* zinc-blende FeN (space group F-43m): MACE-MPA-0 (machine-learned potential) volume 10 Å³/atom; vs measured: volume = 9.99 Å³/atom (diffraction)
* BaPdGeSi2 (space group I4mm): MACE-MPA-0 (machine-learned potential) volume 21 Å³/atom
* c-BAs: optB88-vdW volume 14 Å³/atom; vs measured: volume = 13.63 Å³/atom (diffraction)
* LiLa2AgO2Se2 (space group P-4m2): PBEsol volume 19 Å³/atom